(010)-oriented WIrO<sub>4</sub> surface in Cmmm, #65, 6.6 Å film / LDA / density of states N(E) averaged over approximately E<sub>F</sub> ± 0.2 eV: 0.796 states/eV per atom
(100)-oriented Co<sub>2</sub>GeSi surface in P2<sub>1</sub>, #4, 8.9 Å film / GGA-PBEsol / surface energy σ: 1.76 J/m²
Pt2Cu3 in R-3m / GGA-PBEsol / atomic volume: 13.1 Å³ per atom
lithium metaborate (LiBO<sub>2</sub>) in P2<sub>1</sub>/c, #14, (010) slab, 6.6 Å film / r²SCAN / mean nearest-neighbour (NN) spacing: 1.480 Å / slab thickness between the outermost nuclei: 4.578 Å / minimum interatomic distance: 1.315 Å
arsenopyrite-type RuSbTe in P2<sub>1</sub>/c, #14 / SevenNet-l3i5 (machine-learned potential) / atomic volume: 22.7 Å³ per atom
(100)-oriented rutile hafnium oxide surface, 9.6 Å film / GGA-PBE / CBM depth below vacuum: 3.35 eV [measured: HfO2 (phase not stated): electron affinity 2.7 eV]
Cu2GaAlO4 in P-3m1, (11-20) surface, 4.4 Å film / r²SCAN+D3(BJ)-ATM / theoretical band-gap energy: 1.13 eV [measured: bulk CuAl0.5Ga0.5O2 (alloy, R-3m): band gap 2.84 eV (optical absorption)]
Al<sub>2</sub>PSb in R3m, #160 / PBE+D3(BJ) / theoretical band-gap energy: 0.41 eV
AgPt in P4/mmm, #123 / PET-OMAD-S (machine-learned potential) / bulk modulus: 181 GPa
HfNb<sub>2</sub>TiSi<sub>4</sub> in R3m, #160, neutral V<sub>Si</sub> (next to 3 Hf and 3 Ti), 32-atom cell, from the pure elements / GGA-PBEsol / energy of formation: 1.94 eV
Tl in Im-3m, (111) surface, 5.7 Å film / RPBE (remark: doubtful: it includes the strain energy of another functional's geometry) / surface energy σ: 0.16 J/m² [measured: Tl (phase not stated): mean surface energy 0.56 J/m² (553 K)]
(100)-oriented tetragonal diplatinum silicide surface, 4.0 Å film / PET-OMAD-S (machine-learned potential) (remark: doubtful) / surface energy σ: 1.71 J/m²